According to MS0, ScRh2PtB (P4/mmm) (on the lattice of ScRh2NiB) has an electronic DOS in a window of about ±0.2 eV centered on the Fermi energy of 0.076 states/eV per atom.
According to r2SCAN, BeHg4S3Te2 (R3m) has a density ρ of 7.078 g/cm^3, an average nearest-neighbor distance of 2.543 angstrom, an a of 4.220 angstrom, a cell length c of 53.07 angstrom and a mean bond length between the Hg site and its 4 nearest neighbours of 2.660 angstrom.
According to optB88-vdW, bismuthinite (Bi2S3) (Pnma) (-2.4% uniaxial strain along [001]) has a calculated bandgap of 1.25 eV. Experiment gives unstrained Bi2S3 (orthorhombic, Pnma) a band gap of 1.3 eV.
At the LDA level, Sc2MnRu2Sn (P-3m1) shows an electronic DOS in a window of about ±0.2 eV centered on the Fermi energy of 0.735 states/eV per atom, a spin polarization near E_F of -57.34 % and a maximum atom-resolved spin moment of 2.851 μB.